DFT results

compound; symmetry; case; experimental value; method; remark; result
Be4Si2O7(OH)2; Cmc21; -; -; r2SCAN+rVV10; -; "C33 242 GPa; C44 97.6 GPa; C66 64.8 GPa"
YB6; Pm-3m; -; Debye temperature 570 K (diffraction, x-ray); LAK; -; "longitudinal sound velocity 8.86 km s⁻¹; transverse speed of sound 4.77 km s⁻¹; Debye temp. 670 K"
cubic perovskite BaIrO3; -; -; a = 4.101 Å (diffraction); optB86b-vdW; -; a-axis lattice constant 4.032 Å
2H-WSe2; P63/mmc; -; highest zone-centre phonon 310 cm⁻¹ (resonant Raman scattering); r2SCAN+D3; without LO-TO splitting; ω_max(Γ) 311 cm⁻¹
monoclinic TaNi3; -; -; TaNi3 (Pmmn): volume 12.22 Å³/atom (diffraction); vdW-DF2; -; V/N 13 Å^3/atom
Cr23C6; Fm-3m; -; a = 10.625 Å (cubic, reaction layer in SiC/Cr diffusion bond, X-ray diffraction); PBE+D3; -; a-axis lattice constant 10.458 Å
YSAG (Y3Sc2Al3O12); -; -; volume 11.55 Å³/atom (diffraction); revPBE+D3; -; V/N 12 Å^3/atom
thio-LISICON Li4GeS4; -; -; a = 14.034, b = 7.755, c = 6.15 Å (diffraction, on the paper's own axes); optB88-vdW; -; "a-axis lattice constant 14.037 Å; lattice parameter b 7.729 Å; c 6.180 Å"
iron arsenide Fe2As; P4/nmm; -; ordered moment 2.05 μB (for Fe, 290 K, Fe II site); optB86b-vdW; -; Fe spin moment 2.13 μ_B
Ho-Rh compound HoRh; Pm-3m; -; -; vdW-DF-cx; 4f moments left out; magnetic moment per atom 0.0 μB/atom
zinc-blende GaN; -; -; GaN (P63mc): formation enthalpy -37.7 kcal/mol (standard heat of formation extracted from N2 equilibrium pressure curve, equilibrium N2 pressure); BEEF-vdW; -; formation energy from the elements -0.4 eV per atom
strontium magnesium tin selenide SrMgSnSe4; Fdd2; -; -; vdW-DF2; -; formation energy from the elements -1.2 eV per atom
B6P; R-3m; on the r2SCAN structure; -; G0W0@PBE; -; calculated min. direct gap 3.50 eV
sodium indium telluride NaInTe2; I4/mcm; -; -; HSEsol; -; calculated min. direct gap 1.54 eV
monoclinic NiP2; C2/c; on the r2SCAN structure; band gap 0.5 eV (monoclinic, polycrystal, thermal gap, extrapolated to 0 K, resistivity versus temperature); HLE17; -; calculated min. direct gap 0.86 eV
C15 GdFe2; Fd-3m; -; formation enthalpy -34.79 kJ/mol (298 K, solution calorimetry in molten Al); PET-OMat (a learned potential that was trained on PBE), at its own relaxed structure and not DFT's; -; formation energy from the elements 0.0 eV per atom